First-principles data

compound & symmetry & case & theory & remark & result & experiment \\
\hline
AgCrHfS$_4$ & No. 10 & - & DFT-PBE & - & magnetic moment 0.4 Bohr magnetons per atom & - \\
CdK$_4$P$_2$ & No. 166 & - & revTPSS & - & volume 37 A^3/atom & - \\
Hg$_3$SeTe$_2$ & No. 21 & - & DFT (LDA) & doubtful: it includes the strain energy of another functional's geometry & E − E(I$\bar{4}$m2 ordering) 0.003 meV atom⁻¹ & - \\
CdO$_7$Zn$_6$ & No. 12 & - & DFT-HSE06 & - & calculated electronic band gap 2.0 eV & - \\
HfO$_8$Si$_2$Sn & No. 119 & [100], [001] shear strain component = +4.5% & DFT-PBE & - & ε(0) 13 & - \\
kappa-carbide AlCFe$_3$ & - & - & AM05 & doubtful & volume 10 A^3/atom & - \\
LaMnCoGe2 & I-4m2 & - & DFT-PBE & not the ground state; doubtful & formation enthalpy -0.5 eV per atom & - \\
BiMnO$_3$ & No. 161 & at the lattice parameters of BiNiO$_3$ & vdW-DF-C09 & - & magnetic moment 0.7 Bohr magnetons per atom & unstrained BiMnO3 (C2/c): net moment = 0.78 μB/atom (at 5 K) \\
La3ScGe3 & P-6m2 & - & SevenNet-l3i5 (machine-learned potential) & - & arithmetic mean of the Voigt and Reuss shear moduli 22.30 GPa; Young's modulus (Voigt–Reuss–Hill average) 58.44 GPa; C11 102.8 GPa; C12 59.37 GPa; C13 44.26 GPa; C33 42.28 GPa & - \\
B$_4$Fe$_7$Mn & No. 38 & pressurized to 2.5 GPa & DFT-PBE & - & magnetic moment 1.1 Bohr magnetons per atom & - \\
ordered In$_{0.5}$Al$_{0.5}$P & No. 115 & ε_[001] = +1%, uniaxial & SevenNet-0 (machine-learned potential) & - & E$_{strain}$ 0.483 meV atom⁻¹; σ (uniaxial, tension positive) 0.663 GPa & - \\
hexagonal ILiO$_3$ & - & - & HSE06@PBE & - & calculated electronic band gap 5.0 eV & band gap = 4.0 eV (room-temperature experimental gap) \\
Fe$_2$NiPdPt$_2$ & No. 8 & +3.6% strain along the [100] axis, no transverse cell relaxation & DFT-PBE & - & magnetic moment 1.3 Bohr magnetons per atom & - \\
Cd$_2$OS & No. 123 & (110) biaxial strain, ε$_∥$ = +1%, ε$_⊥$ = 0 & DFT-PBEsol & - & calculated electronic band gap 0.0 eV & - \\
beta-HgS & - & - & DFT-PBEsol & doubtful & volume 26 A^3/atom & volume = 25.05 Å³/atom (diffraction) \\
C$_3$Ge$_5$ & No. 25 & - & PET-MAD-S 1.6 (machine-learned potential) & - & volume 14 A^3/atom & - \\